Computed values

rocksalt indium mononitride in Fm-3m, #225 | AM05 | v_L (polycrystal): 6.065 km/s | speed of sound (shear waves, polycrystal): 3.458 km/s | Debye temperature from elastic constants: 492.4 K; vs experiment: InN (wurtzite, P63mc): Debye temperature = 660 K (calorimetric, calorimetry)
Li2CdSnGa2 in R3m | MACE-MPA-0 (machine-learned potential) | E_f: -0.18 eV per atom
AlSb in F-43m | revTPSS | volume: 29.5 Å3/atom; vs experiment: volume = 28.86 Å³/atom (diffraction)
V2CO2, sheet | PBE+SOC | work function φ: 6.57 eV
Cd8S5Se3 in P3m1 | vdW-DF-cx | directional harmonic mean hole mass ⟨1/m_h*⟩⁻¹: 0.295 m_e
ordered GeS1.5Se0.5 in P3m1, #156 | r2SCAN+rVV10 (remark: doubtful: it includes the strain energy of another functional's geometry) | E_f: -0.28 eV per atom
ordered W0.5Mo0.5SiC2 in P3m1, #156, P3m1 configuration, 20% heteroatomic pairs | WC | near-Fermi-level density of states (DOS, window half-width ≈ 0.4 eV): 0.379 states/eV per atom
platinum monobismuthide (PtBi) in Pm-3m, #221 | PBE (remark: doubtful) | Fermi-surface average of v_F: 9.928 10⁵ m/s
NASICON-type RbSn2P3O12, [0001] axis strained uniaxially by -0.8% | PBEsol (remark: doubtful) | directional harmonic mean hole mass ⟨1/m_h*⟩⁻¹: 5.964 m_e
TiMoN2 in P-3m1, #164 | LDA | volume: 9.5 Å3/atom
TaNbW2S8 in P1 | vdW-DF2 (remark: doubtful: the average over energy may be far from the value at the Fermi level itself, and can even change the other way) | near-Fermi-level density of states (DOS, window half-width ≈ 0.4 eV): 0.413 states/eV per atom
Na2PtC2 in P-3m1, #164 | SevenNet-0 (machine-learned potential) | Voigt–Reuss–Hill shear modulus: 19.57 GPa | VRH-averaged elastic modulus E: 49.56 GPa | elastic stiffness coefficient c11: 42.94 GPa | elastic stiffness coefficient c12: 16.09 GPa | elastic stiffness coefficient c13: -2.17 GPa | elastic stiffness coefficient c33: 289.2 GPa
MgCdSe2 in P3m1, P3m1 order with 12% unlike pairs | PBE | crystallographic density D_x: 4.314 g/cm³ | nearest-neighbor distance averaged over all atoms: 2.628 angstrom | a: 4.320 angstrom | c lattice constant: 28.07 angstrom
SrSnTi2O6 in I-42m | HSE06 | computed band gap: 2.28 eV
PtZrTiS6, sheet, strained +1.5% along both in-plane axes | HSE06 | ionization potential (IP): 6.89 eV
Co3Sn2S2 in R-3m, #166 | PBE | a: 5.388 angstrom | c lattice constant: 13.17 angstrom | crystallographic density D_x: 7.198 g/cm³ | nearest-neighbor distance averaged over all atoms: 2.316 angstrom | shortest Sn–X distance (X in the first shell): 2.690 angstrom | longest center-to-vertex distance in the Sn coordination polyhedron: 2.882 angstrom; vs experiment: a = 5.367, c = 13.17 Å (powder XRD), density = 7.23 g/cm³ (rhombohedral, calculated from lattice parameters)